Calculated properties

crystal; space group; case; theory; remark; result; experimental value
tetragonal CaCo₂BP; I4mm, no. 107; (100) slab, 7.2 Å film; r²SCAN; -; DOS within ~0.2 eV of E_F 0.504 states/eV per atom; -
TiPd5Si; P4/mmm; neutral Pd interstitial, 28-atom cell; GGA-PBEsol; -; DOS within ~0.4 eV of E_F 0.344 states/eV per atom; -
hexagonal ordered InSe₀.₅S₀.₅; P6₃mc, no. 186; -; rVV10; -; lowest optical-branch frequency at the BZ center (negative for an imaginary mode) 13.08 cm^-1; -
trigonal Rh₂Pt; P3̄m1, no. 164; (0001) slab, 19.9 Å film; HSE03+SOC; -; E_vac − E_F 5.15 eV; -
MnNiF6; R-3; (11-20) surface, 12.4 Å film; r²SCAN; -; conduction band minimum below the vacuum level 8.18 eV; -
Ca2MnO4; -; (010) film, about 14 Å thick (on the ordered crystal's own axes); HSEsol; -; largest on-site spin moment 2.817 μB; -
Zr₂WVC₄; -; thin (112̄0)-oriented layer, about 8 Å thick, with Ta for the outermost Zr; r²SCAN; doubtful: the cells may differ in a second way, such as a distortion that only some of them made, so their differences needn't come from the stated change; E_vac − E_F 4.08 eV; -
NaCl-type YSe; -; neutral missing Y atom (v_{Y}), 32-atom cell, Se-rich; LDA; doubtful: it includes the strain energy of another functional's geometry; formation enthalpy -2.57 eV; -
rock-salt NbC; -; -; BEEF-vdW; -; mean atomic volume 11.3 Å³/atom; volume 11.16 Å³/atom (diffraction)
CsPH; P1; neutral H vacancy (3-fold site), 36-atom cell; GGA-PBEsol; doubtful; theoretical largest gap near E_F 0.737 eV; -
MgCuAs; -; thin (112̄0)-oriented layer, about 8 Å thick (on the ordered crystal's own axes); GGA-PBEsol; -; VBM depth below vacuum 4.41 eV; -
tetragonal IrNi₃CuAl₅; P4mm, no. 99; -; r2SCAN+rVV10; -; mean atomic volume 12.2 Å³/atom; -
SrSnF6; R-3; neutral Sr vacancy, 32-atom cell; r2SCAN+rVV10; -; "cell spin magnetic moment 2 μB; largest on-site spin moment 0.266 μB"; -
MgTiIrGa; F-43m; (110) surface, 15.3 Å film; LDA; -; E_vac − E_F 3.75 eV; -
tetragonal TiPt; P4/mmm, no. 123; neutral Ti on the Pt site (Ti_{Pt}), 32-atom cell, Ti-rich; r²SCAN; -; formation enthalpy -0.28 eV; -
TaCr2; Fd-3m; Bi substituting for Ta, 1 in 8; LDA; -; DOS within ~0.4 eV of E_F 1.028 states/eV per atom; -
cubic CaY₂O₄; Fd3̄m, no. 227; -; GGA-PBEsol; -; "polycrystalline shear modulus in the Voigt-Reuss-Hill approximation 48.61 GPa; VRH Young's modulus 128.5 GPa; elastic tensor component C11 165.9 GPa; elastic tensor component C12 97.02 GPa; elastic tensor component C44 61.25 GPa; Voigt-Reuss-Hill Poisson ratio ν_VRH 0.322"; -
hexagonal Zr₃O; P6₃22, no. 182; Se replacing O (Se_{O}), 1 in 6; r²SCAN; -; "a 5.711 angstrom; c 5.342 angstrom; average bond length at the dopant site (6 nearest neighbors) 2.569 angstrom; change in average atomic volume 4.990 %"; -
fcc Ni; -; (110) slab, 6.1 Å film; r²SCAN; -; E_vac − E_F 4.46 eV; work function 5.04 eV (fcc, single crystal, (110) face, photoemission)
tetragonal IrAlO₄; I4₁md, no. 109; neutral missing Ir atom (v_{Ir}), 48-atom cell, from the pure elements; HSE06; doubtful: it includes the strain energy of another functional's geometry; formation enthalpy 10.00 eV; -
triclinic Sc₂Te₃; P1̄, no. 2; neutral missing Te atom (v_{Te}) (site 3 of 6), 40-atom cell, Sc-rich; HSE06; doubtful: it includes the strain energy of another functional's geometry; formation enthalpy 1.26 eV; -
trigonal SrAg₂S₂; P3̄m1, no. 164; -; LDA; -; effective mass of electrons 0.12 mₑ; -
orthorhombic ordered Ba₀.₅Sr₂.₅SnTe₄; Amm2, no. 38; -; r²SCAN; -; mean atomic volume 37.9 Å³/atom; -
orthorhombic Ta₂V₆Pd; Immm, no. 71; -; PET-OMat-S (machine-learned potential); -; formation energy per atom -0.06 eV per atom; -